crystal & symmetry & functional & remark & result & lab value \\
\hline
V2CrCo & P4/mmm & r2SCAN meta-GGA & - & average imaginary part of the interband relative permittivity (800–2500 nm) 36 & - \\
ordered Ga₀.₂₅Al₀.₇₅ & I4/mmm, tetragonal & r2SCAN meta-GGA & - & principal component of the electric field gradient at the gallium site 0.98 ×10²¹ V/m²; electric field gradient asymmetry η at the gallium nucleus 0.00; modulus of the gallium nuclear quadrupole coupling e²Qq/h 4.04 MHz; highest-frequency Ga NQR line 2.02 MHz & - \\
Mg₃InTe₄ & I4̄2m, tetragonal & r²SCAN+rVV10 & - & 5s-projected local density of states at the Fermi level per eV per indium atom 1.23; 5p-projected local density of states at the Fermi level per eV per indium atom 0.063; 5s-projected local density of states at the Fermi level per eV per tellurium atom 0.028; 5p-projected local density of states at the Fermi level per eV per tellurium atom 0.43 & - \\
ScCrNbO₆ & P3̄1c, trigonal & r²SCAN+U shifted to the HSE06 gap & - & long-wavelength refractive index 2.35; electronic part of the relative permittivity (εel) 5.51; optical constant n at 589 nm 2.61; static electronic birefringence 0.131; birefringence value (Δn) at λ = 589 nm 0.133; direct absorption edge (α = 1 μm⁻¹) 2.22 eV & - \\
xenotime YPO₄ & - & GW (G₀W₀@r²SCAN) & - & calculated minimum direct band gap 9.29 eV; Z factor at the valence band edge 0.80; quasiparticle renormalization factor Z at the CBM 0.85; calculated band gap including spin-orbit coupling 9.25 eV; calculated spin-orbit-corrected direct band-gap energy 9.29 eV & band gap 8.1 eV, optical gap 8.55 eV (powder, 7 K, exciton peak in VUV luminescence excitation spectrum) \\
half-Heusler TiPtSn & F4̄3m, cubic & r2SCAN meta-GGA & - & first-order pressure coefficient of the electronic gap 6.7 meV/GPa; calculated band gap volume deformation potential -1.01 eV; calculated volume deformation potential of the minimum direct band gap -2.32 eV; hydrostatic bulk modulus 151 GPa & - \\
BaPd₁₂Si₆ & R3̄m, rhombohedral & r2SCAN meta-GGA & - & principal component of the electric field gradient at the barium site -2.27 ×10²¹ V/m²; electric field gradient asymmetry η at the barium nucleus 0.00; modulus of the barium nuclear quadrupole coupling e²Qq/h 13.0 MHz; highest-frequency Ba NQR line 6.48 MHz; principal component of the electric field gradient at the silicon site 2.26 ×10²¹ V/m²; electric field gradient asymmetry η at the silicon nucleus 0.38 & - \\
Y₃NiPdCuAl₃ & P6̄, hexagonal & r2SCAN meta-GGA & - & E_f -0.7 eV per atom & - \\
Tl₂Sc₂NpS₆ & C2/m, monoclinic & HSE06 hybrid DFT & - & calculated minimum direct band gap 2.18 eV & - \\
CsTlMgBr₄ & P2₁/m, monoclinic & r²SCAN+rVV10 & - & normalized first moment of the occupied Br 4p projected density of states about the VBM -1.37 eV & - \\
C10H14ClN5O4 & P21/m & r²SCAN+rVV10 shifted to the HSE06 gap & - & direct absorption edge (α = 1 μm⁻¹) 4.02 eV; calculated absorption onset relative to the band gap 0.08 eV; direct absorption edge (α = 10 μm⁻¹) 4.02 eV; absorption coefficient at 589 nm from direct transitions 0.00 per μm; ideal solar cell efficiency for a 0.5 μm thick absorber with direct absorption only 0.0 % & - \\
BaAuSn & P6̄m2, hexagonal & r2SCAN meta-GGA & - & minimum gold–tin bond distance d_min 2.80 Å; minimum barium–gold bond distance d_min 3.63 Å & - \\
RbTlHg₂F₈ & P2/m, monoclinic & r2SCAN meta-GGA & - & E_f -2.0 eV per atom & - \\
BaAs2S4 & P1 & r²SCAN+rVV10 & - & minimum arsenic–sulfur bond distance d_min 2.17 Å; minimum barium–sulfur bond distance d_min 3.15 Å & - \\
MgV2Ni9 & P4/mmm & r2SCAN meta-GGA & - & magnetization M 0.0 Bohr magnetons per atom & - \\
LaPd₃Al₅ & Cmcm, orthorhombic & r2SCAN meta-GGA & - & principal component of the electric field gradient at the lanthanum site -3.26 ×10²¹ V/m²; electric field gradient asymmetry η at the lanthanum nucleus 0.49; modulus of the lanthanum nuclear quadrupole coupling e²Qq/h 16.2 MHz; highest-frequency La NQR line 3.39 MHz & - \\
YMgGa & P6₃/mmc, hexagonal & r2SCAN meta-GGA & - & E_f -0.5 eV per atom & - \\
LaP₂ & P2₁/c, monoclinic & HSE06 hybrid DFT & - & calculated minimum direct band gap 1.39 eV; calculated band gap including spin-orbit coupling 0.26 eV & - \\
CuCrO₄ & Imma, orthorhombic & r²SCAN+rVV10 & - & hole effective mass along c 2.9 m_0; hole effective mass along b 3.7 m_0; a-axis hole mass mh,a 5.7 m_0 & - \\
Hg₃PF₆ & P3̄1m, trigonal & r2SCAN meta-GGA & - & Re(ε) at 633 nm -6.3; imaginary permittivity ε″ at 633 nm 0.68 & - \\
NH₄Sb(PO₄)F·H₂O & P1̄, triclinic & r²SCAN+rVV10 shifted to the HSE06 gap & - & long-wavelength refractive index 1.67; electronic part of the relative permittivity (εel) 2.80; optical constant n at 589 nm 1.70; static electronic birefringence 0.093; birefringence value (Δn) at λ = 589 nm 0.104; V-number 40 & - \\
Pt6Cu5In & P2/m & r2SCAN meta-GGA & - & plasma frequency 6.06 eV; RMS Fermi velocity 6.96 ×10⁵ m/s; ρ0 × λ 9.80 ×10⁻¹⁶ Ω m²; smallest principal plasma frequency 5.85 eV; max. plasma freq. 6.30 eV; resistivity scaling figure of merit ρλ for the best axis 9.11 ×10⁻¹⁶ Ω m² & - \\
Ti5CuBi3 & P63/mcm & r2SCAN meta-GGA & - & CIELAB lightness 74; a* 0.00; CIELAB b* (+ yellow, − blue) 7; chroma in the CIE L*a*b* colour space 7 & - \\
K₂SrNpTe₄ & P2/m, monoclinic & r²SCAN+rVV10 & - & minimum neptunium–tellurium bond distance d_min 3.04 Å; minimum strontium–tellurium bond distance d_min 3.28 Å; minimum potassium–tellurium bond distance d_min 3.43 Å & - \\
Sr₂Ni₃ZnAs₄ & P4̄m2, tetragonal & r2SCAN meta-GGA & - & modulus of the zinc nuclear quadrupole coupling e²Qq/h 0.193 MHz; highest-frequency Zn NQR line 0.058 MHz & - \\
LuPtGe & Pnma & r2SCAN meta-GGA & - & shear modulus 59.5 GPa; E-modulus 156 GPa; ν 0.32; density 13.2 g/cm3; hydrostatic bulk modulus 139 GPa; elastic anisotropy (universal index) 0.42 & - \\
La₅In₄Sn & P4/mmm, tetragonal & r2SCAN meta-GGA & elastically unstable & density 6.82 g/cm3 & - \\
ZnCo₃Fe₈O₁₆ & P4̄m2, tetragonal & r²SCAN+U & - & average volume per atom 11 Å³/atom & - \\
Tl2LaYSe4 & P2/m & r²SCAN+rVV10 shifted to the HSE06 gap & - & calculated absorption onset relative to the band gap 0.97 eV; direct absorption edge (α = 10 μm⁻¹) 3.43 eV; absorption coefficient at 589 nm from direct transitions 0.018 per μm; ideal solar cell efficiency for a 0.5 μm thick absorber with direct absorption only 5.6 % & - \\
KLiTiS₃ & C2/c, monoclinic & r2SCAN meta-GGA & - & K 3p orbital occupancy per atom 6.0; normalized first moment of the occupied K 3p projected density of states about the VBM -13.14 eV; Ti 3d orbital occupancy per atom 2.6; S 3p orbital occupancy per atom 4.9; normalized first moment of the occupied S 3p projected density of states about the VBM -2.14 eV & - \\
Cs₄Fe₂O₅ & C2/c, monoclinic & r²SCAN+U & - & compression modulus 35 GPa & - \\
Ca₃Au₅ & P6̄2m, hexagonal & r2SCAN meta-GGA & - & shear modulus 26.6 GPa; E-modulus 70.5 GPa; ν 0.33; density 10.1 g/cm3; hydrostatic bulk modulus 66.4 GPa; elastic anisotropy (universal index) 0.21 & - \\